tetragonal Zn5S2Se2Te in I-4m2, [001] axis strained uniaxially by +1%
functional: DFT (PBEsol)
remark: doubtful
average ε_∞: 7.427
long-wavelength refractive index n_∞ averaged over polarisation directions: 2.725

tetragonal PbBr2 (lead(II) bromide) in P42/mnm, +1% (001) biaxial strain
functional: DFT (PBEsol)
average ε_∞: 5.202
long-wavelength refractive index n_∞ averaged over polarisation directions: 2.281
measured: unstrained PbBr2 (Pnma): refractive index = 2.53 (white light)

cubic aluminium phosphide, [110] axis strained uniaxially by -1.6%
functional: DFT (PBE)
average ε_∞: 8.079
long-wavelength refractive index n_∞ averaged over polarisation directions: 2.842
measured: unstrained AlP (F-43m): electronic permittivity = 7.54; unstrained AlP (zincblende, F-43m): refractive index = 3 (298 K)

cubic cesium iodide
functional: PBE+D3(BJ)
average ε_∞: 3.198
long-wavelength refractive index n_∞ averaged over polarisation directions: 1.788
optical anisotropy Δn (n_e − n_o): 0.000
measured: electronic permittivity = 3.09 (CsCl type), refractive index = 1.79 (single crystal, at 565 nm, Tl-activated)

ZnTe in F-43m
functional: DFT (LDA)
remark: doubtful
average ε_∞: 9.155
long-wavelength refractive index n_∞ averaged over polarisation directions: 3.026
measured: electronic permittivity = 7.4, refractive index = 3.06 (cubic, point group -43m, single crystal, at 589 nm)

hexagonal WMoSe2Te2 in P-6m2, -0.75% (0001) biaxial strain
functional: PBEsol+D3(BJ)
remark: doubtful
average ε_∞: 16.92

cubic SnS2 (tin(IV) sulfide) in Fd-3m, [110] axis strained uniaxially by -1%
functional: DFT (PBEsol)
remark: doubtful
average ε_∞: 7.350
long-wavelength refractive index n_∞ averaged over polarisation directions: 2.711
measured: unstrained SnS2 (CdI2 type, P-3m1): refractive index = 2.72 (single crystal, at 2100 nm, in the basal plane, 300 K, reflectivity); unstrained SnS2 (P-3m1): electronic permittivity = 7.6 (in the basal plane)

GaAl4PAs4 in R3m, +2% biaxial strain in the (0001) plane
functional: DFT (PBE)
remark: doubtful
average ε_∞: 10.24
long-wavelength refractive index n_∞ averaged over polarisation directions: 3.201

w-boron nitride in P63mc, +1.6% (10-10) biaxial strain
functional: PBE+D3(BJ)
average ε_∞: 4.583
measured: unstrained BN (F-43m): electronic permittivity = 4.5

cubic BaSe (barium selenide) in Fm-3m, constrained to the SrSe lattice
functional: DFT (r2SCAN)
average ε_∞: 5.297
long-wavelength refractive index n_∞ averaged over polarisation directions: 2.301
optical anisotropy Δn (n_e − n_o): 0.000
measured: unstrained BaSe (cubic, Fm-3m): refractive index = 2.268 (at 589 nm, 298 K); unstrained BaSe (rock-salt, Fm-3m): electronic permittivity = 4.97

In2ClI in P4/mmm
functional: DFT (r2SCAN)
remark: doubtful
average ε_∞: 6.168
long-wavelength refractive index n_∞ averaged over polarisation directions: 2.483

BeO in Fm-3m
functional: DFT (LDA)
average ε_∞: 3.671
long-wavelength refractive index n_∞ averaged over polarisation directions: 1.916
optical anisotropy Δn (n_e − n_o): 0.000
measured: BeO (alpha, P63mc): electronic permittivity = 3 (300 K, approximate); BeO (bromellite, P63mc): size of the birefringence = 0.015 (at 589 nm); BeO (hexagonal, P63mc): refractive index = 1.719 (293 K)